Computed values

Task: estimate the r2SCAN result for La2Ta3O8S2 [Pnnm].
Answer: bulk modulus K 149 GPa

Task: estimate the r2SCAN+rVV10 result for monoclinic Bi3SbS6 [P2_1].
Answer: bulk modulus K 24 GPa

Task: estimate the Meep, on r2SCAN with the gap of HSE06 result for rhombohedral Lu3BiIn4Te6Se2 [R-3m].
Answer: polarization extinction ratio (PER) of the wire grid at 365 nm 41.2 dB and wire-grid polarizer transmittance at 365 nm 61 %

Task: estimate the HSE06 result for La2(SeO3)3 [P-1] (temperature: 300).
Answer: largest principal value of the lattice thermal conductivity tensor at 300 K (HSE06, phonon BTE) 1.26 W/(m K), average isotopically pure lattice thermal conductivity at 300 K (BTE, HSE06) 1.04 W/(m K), four-phonon scattering fraction for heat-carrying phonons at 300 K (BTE, HSE06) 20.1 %, thermal-conductivity-weighted median phonon mean free path at 300 K from HSE06 BTE calculations 10.5 nm, a-axis lattice thermal conductivity at 300 K (BTE, HSE06) 0.98 W/(m K) and phononic thermal conductivity κ_ph parallel to the crystallographic b axis at 300 K from the BTE at the HSE06 level 1.11 W/(m K)

Q: What does r2SCAN give for a (010)-oriented surface of orthorhombic CsKTiMoN4 [Pca2_1]?
A: The surface energy is 1.1 J m⁻².

Q: What does r2SCAN give for tetragonal Zr5Te4 [I4/m]?
A: The ω_p,mid/ω_p,max (principal values) is 1, the integrated solar absorptance A_sol of an optically flat surface is 50 %, the visible light transmittance of a film 10 nm thick is 41 %, the localised surface plasmon Q factor (−ε_1/ε_2) for 633 nm light is 0.06, the R at 633 nm is 47 % and the ΔR between polarizations at 633 nm is 11 points.

Q: What does rev-vdW-DF2 give for tetragonal ScCdBi [P4/nmm]?
A: The ΔE_f is -0.4 eV/atom.

Q: What does r2SCAN+rVV10 give for rhombohedral InGeF6 [R-3]?
A: The elastic shear modulus is 17 GPa and the Young's modulus is 42 GPa.

Task: estimate the r2SCAN result for orthorhombic Cu2MgSiSe4 [Pmn2_1].
Answer: cell volume per atom 22 Å³ per atom
Measurements on it find a volume of 21.98 Å³/atom (293 K, diffraction).

Q: What does r2SCAN+U give for CaNi4O8 [R-3m]?
A: The bulk modulus K is 107 GPa.

Task: estimate the HSE06, on the structure from r2SCAN result for monoclinic RbAsP2O7 [C2].
Answer: HSE06 electronic dielectric constant 2.54

Q: What does r2SCAN give for orthorhombic Mg2BeS3 [Imm2]?
A: The elastic shear modulus is 29 GPa and the Young's modulus is 77 GPa.

Task: estimate the r2SCAN+rVV10 result for monoclinic In6Ga2SeS7 [Pm].
Answer: cell volume per atom 23 Å³ per atom

Task: estimate the OFR2 result for tetrataenite (FeNi).
Answer: ΔE_f -0.1 eV/atom

Q: What does r2SCAN+rVV10 give for orthorhombic Mg(XeF2)2(AsF6)2 [Pbam]?
A: The magnetic moment is 0.0 μB per atom.

Q: What does Boltzmann equation in the hybrid HSE06 give for hexagonal CuRhO2 [P6_3/mmc]?
A: The coherence fraction κ_C/κ_L at 300 K (HSE06, BTE) is 1.00 %, the κ_L,max/κ_L,min at 300 K (HSE06, BTE) is 1.22, the lowest directional lattice thermal conductivity at 300 K from the Boltzmann transport equation with HSE06 is 90.00 W/(m K), the average phonon linewidth as a percentage of frequency at 300 K from a BTE calculation at the HSE06 level is 0.40 % and the Tr(κ_ph)/3 at 300 K at the HSE06 level is 103.4 W/(m K).